Simulation summary

Within r²SCAN, hexagonal Sr₃ZnGa₃Si₂ (P-62m) is found to have a formation energy of -0.4 eV/atom.
rhombohedral CuGePS (R3m) was studied in GGA-PBEsol, where its elastic constant C33 equals 178.1 GPa, its elastic constant C44 equals 39.91 GPa, its Poisson's ratio (Hill average) equals 0.299, its longitudinal speed of sound in a polycrystal equals 5.647 km/s, its transverse speed of sound in a polycrystal equals 3.022 km/s and its elastic Debye temperature equals 380.4 K.
Experiment gives Na2S (Fm-3m) a volume of 23.39 Å³/atom (diffraction). Within GGA-PBEsol, Na2S (P42/mnm) is found to have a volume of 27 Å³/atom.
Within mBEEF, Y2Pt2In (Immm) is found to have a density of states within about 0.2 eV of the Fermi level of 0.521 states/eV per atom.
Within vdW-DF-C09, Al5NP3Sb (Cm) is found to have a volume of 20 Å³/atom.
Within r²SCAN, cubic CaMgTl₂ (Fm-3m) is found to have a density of 7.566 g/cm³, a mean distance to the nearest neighbour of 3.231 Å, a lattice constant a of 7.461 Å and a mean distance from the Tl site to its 8 nearest neighbours of 3.231 Å.
Within r²SCAN+rVV10+SOC, monoclinic AgSn₂Br₅ (C2/c) (remark: doubtful: it includes the strain energy of another functional's geometry) is found to have a formation energy of -0.9 eV/atom.
Ga3Al2P2Sb3 (R3m) was studied in HSE, where its computed smallest direct gap equals 0.800 eV.